First-principles data

3R-MoTe2; PBEsol on HSE06 bands + spin-orbit coupling (remark: doubtful); hole mobility at 300 K (normal to the strained plane): 23.22 cm²/(V s)
BaPtTe (space group I41md); PET-OMat-S (machine-learned potential); energy of formation: -1.12 eV/atom
Mg5Ni (space group P4/mmm); DFT (LDA); lowest optical phonon at the zone centre (negative if imaginary): 91.84 cm⁻¹
Pb2Sn2HgS5 (space group Cm), -0.75% biaxial strain in the (010) plane; DFT (PBEsol); energy relative to the unstrained cell: 0.964 meV/atom; mean in-plane stress, positive in tension: -0.853 GPa
monoclinic ordered SiS0.5Te1.5 (space group No. 8); PET-MAD-S 1.6 (machine-learned potential) (remark: doubtful: it includes the strain energy of another functional's geometry); energy of formation: -0.25 eV/atom
Ca4MnFeN4 (space group Cm); DFT (PBEsol) (remark: not the ground state); volume: 14.8 Å³/atom
γ-Ge3N4 (space group No. 227); r2SCAN+D3(BJ)-ATM; lowest optical phonon at the zone centre (negative if imaginary): 156.3 cm⁻¹; mean electronic relative permittivity: 6.266; long-wavelength refractive index (mean over directions): 2.503; birefringence (extraordinary less ordinary index): 0.000; vs experiment: refractive index = 2.4 (Brillouin scattering combined with laser ultrasonics)
2H-WS2, +1% isotropic strain within the (0001) plane; GFN1-xTB (tight binding) (remark: doubtful: it relaxed to a cell whose proportions differ from the given one's by over 8%); volume: 17.4 Å³/atom; vs experiment: unstrained WS2 (P63/mmc): volume = 17.68 Å³/atom (diffraction)
orthorhombic Ru2CuPtO8 (space group No. 71), -0.5% isotropic strain within the (100) plane; DFT (LDA); calculated band gap: 0.00 eV
rhombohedral ordered Cd0.25Hg0.75Te (space group No. 160), at p = 2 GPa; r2SCAN+D3(BJ)-ATM; volume: 33.5 Å³/atom
rhombohedral ordered Mg0.5Zn0.5Te (space group No. 160); DFT (r2SCAN); density: 4.604 g/cm³; mean distance to the nearest neighbour: 2.687 Å; lattice constant a: 4.435 Å; lattice constant c: 21.90 Å; mean distance from the Zn site to its 4 nearest neighbours: 2.684 Å
γ-InSe (space group No. 160), at p = 3 GPa; B1WC; calculated band gap: 1.18 eV; vs experiment: InSe (R3m) at ambient pressure: band gap = 1.26 eV (300 K, Photoluminescence)